Simulation summary

Calculations on WMoC (No. 156) (in the HfMoC lattice) with DFT-PBEsol (remark: without LO-TO splitting) yield a maximum zone-center phonon frequency (no LO-TO splitting) of 556 cm^-1.

Calculations on cadmium thiogallate (CdGa₂S₄) (under an applied pressure of 6 GPa) with PET-OMAD-S (machine-learned potential) yield a Hill-averaged shear modulus GH of 25.24 GPa, a modulus of elasticity (Hill average) of 67.22 GPa, an elastic stiffness coefficient c11 of 86.55 GPa, an elastic stiffness coefficient c12 of 48.06 GPa, an elastic stiffness coefficient c13 of 61.30 GPa and an elastic stiffness coefficient c33 of 86.56 GPa.

Calculations on LiYTe₂ (No. 166) with DFT-PBEsol yield a Debye temperature derived from elastic moduli of 223.9 K.

Calculations on AlB2-type YB₂ with DFT-PBE yield an electronic density of states near the Fermi level (within about 0.2 eV) of 0.320 states/eV per atom, a ⟨vF⟩ of 6.128 10⁵ m/s, a polarization-averaged intraband plasma energy of 5.172 eV, an ωp (basal plane) of 5.370 eV, a c-axis Drude plasma frequency of 4.752 eV and a direction-averaged resistivity scaling figure of merit (ρ0λ) of 11.63 10⁻¹⁶ Ω m².

Calculations on β-NiAl with DFT-PBEsol (remark: without LO-TO splitting) yield a maximum zone-center phonon frequency (no LO-TO splitting) of 304 cm^-1.

Calculations on BN (No. 42) (+1.5% isotropic strain within the (010) plane) with GFN1-xTB (tight binding) yield a strain-induced change in total energy of 13.37 meV per atom and a mean in-plane stress σ∥ (positive = tensile) of 14.86 GPa.

Calculations on ScAlN₂ (No. 156) (-1.2% isotropic strain within the (0001) plane) with PET-OMAD-S (machine-learned potential) yield a V/N of 12.1 Å^3/atom.

Calculations on rock-salt PbSe (No. 225) (under an applied pressure of 6 GPa) with PET-OMAD-S (machine-learned potential) yield a Hill-averaged shear modulus GH of 25.40 GPa, a modulus of elasticity (Hill average) of 68.65 GPa, an elastic stiffness coefficient c11 of 197.7 GPa, an elastic stiffness coefficient c12 of 16.75 GPa, an elastic stiffness coefficient c44 of 6.67 GPa and a Poisson's ratio (Voigt–Reuss–Hill average) of 0.351. As measured, PbSe (Fm-3m) at ambient pressure has a shear modulus of 25.3 GPa (300 K, ultrasonic pulse-echo), a C11 of 124 GPa (300 K), a C12 of 19.3 GPa (300 K), a C44 of 15.91 GPa (298 K) and a Poisson's ratio of 0.27 (polycrystal). As measured, PbSe (clausthalite, Fm-3m) at ambient pressure has a Young's modulus of 66.9 GPa.

Calculations on rock-salt HfC with PW91 yield an electronic density of states near the Fermi level (within about 0.4 eV) of 0.147 states/eV per atom.

Calculations on zinc-blende ZnS ([110] axis strained by +2%, remaining dimensions unchanged) with PBE+D3 yield a computed Eg (direct) of 2.270 eV. Experimentally, unstrained ZnS (zincblende, F-43m) has a band gap of 3.54 eV (300 K, direct).

Calculations on Pd (No. 225) (+1.5% isotropic strain within the (001) plane) with DFT-PBEsol yield a resistivity–mean free path product in the basal plane of 4.013 10⁻¹⁶ Ω m², a product of resistivity and electron mean free path along the c direction of 4.145 10⁻¹⁶ Ω m², a strain-induced change in total energy of 2.968 meV per atom and a mean in-plane stress σ∥ (positive = tensile) of 1.999 GPa.

With DFT-HSE06, we obtain for antifluorite Na₂O a computed electronic band gap of 3.42 eV.